* In4N2PSb in P3m1, -3% biaxial strain in the (0001) plane, other dimensions held: GAM mean in-plane stress σ_∥ (positive = tensile) -4.298 GPa
* Au4TeSe in P4mm: DFT-LDA ΔE_f 0.08 eV per atom
* Rb2P2SO5 in Imm2, using the Cs2P2SO5 cell parameters: HISS calculated lowest direct band-gap energy E_dir 6.121 eV
* Pt3Ni2 in C2/m, using the Rh3Ni2 cell parameters: r2SCAN meta-GGA density of states within about 0.2 eV of the Fermi energy 0.974 states/eV per atom, near-E_F spin polarization -50.90 %, highest spin moment of any atom 0.851 Bohr magnetons
* SrRhGa in P4/nmm, (001)-plane biaxial strain: +1.5%, cell clamped out of plane: r2SCAN meta-GGA frequency of the lowest Γ-point optical mode (negative values denote imaginary frequencies) 90.75 cm^-1
* Sr2ZnI6 in C2/m: HSE06 hybrid DFT (remark: doubtful: it includes the strain energy of another functional's geometry) ΔE_f -1.50 eV per atom
* rocksalt barium selenide: PET-OMAD-S (machine-learned potential) volume per atom 35.3 Å^3/atom; vs measured: volume = 35.94 Å³/atom (diffraction)
* Sn3GeO8 in P-4m2, +2% biaxial strain parallel to (110): evGW0@r2SCAN calculated E_gap 2.99 eV